Compound, Space group, Case, observed, Functional, Remark, Result
rhombohedral ordered Ga0.8Al0.2P0.2As0.8, R3m, under biaxial strain of -2% in the (0001) plane, -, SevenNet-0+D3(BJ) (machine-learned potential), -, mean atomic volume 21.7 A^3/atom
monoclinic MoSTe, Cm, +1.5% [001] uniaxial strain, -, PBE+D3(BJ), -, mean atomic volume 21.2 A^3/atom
orthorhombic ordered CdS0.5Se0.25Te0.25, Pmmm, -, -, DFT (PBEsol), -, mean atomic volume 22.4 A^3/atom
tungsten(IV) sulfide, -, sheet, -, DFT (PBE), -, lattice parameter a 3.201 Å; cell length b 5.722 Å; mean NN distance 2.427 Å; thickness between the outermost atoms 3.490 Å; shortest W nearest-neighbour distance 2.404 Å; d_max from W to its first coordination shell 2.777 Å
tetragonal CNNb2, P4/nmm, -, -, DFT (PBE), -, mean atomic volume 11.0 A^3/atom
rhombohedral AlAs6Ga5, R3, -, -, GFN1-xTB (tight binding), -, bulk modulus B 54 GPa
cubic strontium titanium trioxide, Pm-3m, +2% [001] uniaxial strain, "unstrained SrTiO3 (cubic perovskite, Pm-3m): highest zone-centre phonon 544 cm⁻¹ (single crystal, 300 K, infrared ellipsometry)", DFT (PBE), without LO-TO splitting, ω_max(Γ) 510 cm-1
rhombohedral CGeSn2, R3m, under biaxial strain of +0.75% in the (0001) plane, -, revPBE, doubtful, average v_F 4.336 10⁵ m/s
orthorhombic CuNi, Cmmm, -, -, DFT (PBEsol), -, E_form 0.06 eV per atom
tetragonal HLaS, P4/nmm, -, -, r²SCAN+rVV10, -, "elastic stiffness constant C13 60.49 GPa; elastic stiffness constant C33 95.91 GPa; elastic stiffness constant C44 48.64 GPa; Poisson's ratio (Hill) 0.278; speed of sound (longitudinal, polycrystalline) 5.218 km/s; polycrystalline transverse sound velocity 2.895 km/s"
tetragonal Al2LaO6Sc, I-42m, -, -, BLYP, -, theoretical minimum vertical band gap 3.083 eV
tetragonal LiO2V, I41/amd, +2.4% [110] uniaxial strain, -, DFT-LDA, -, density of electronic states g(E) within roughly 0.4 eV on either side of the Fermi level 0.579 states/eV per atom; max. atomic spin moment m_s 1.418 Bohr magnetons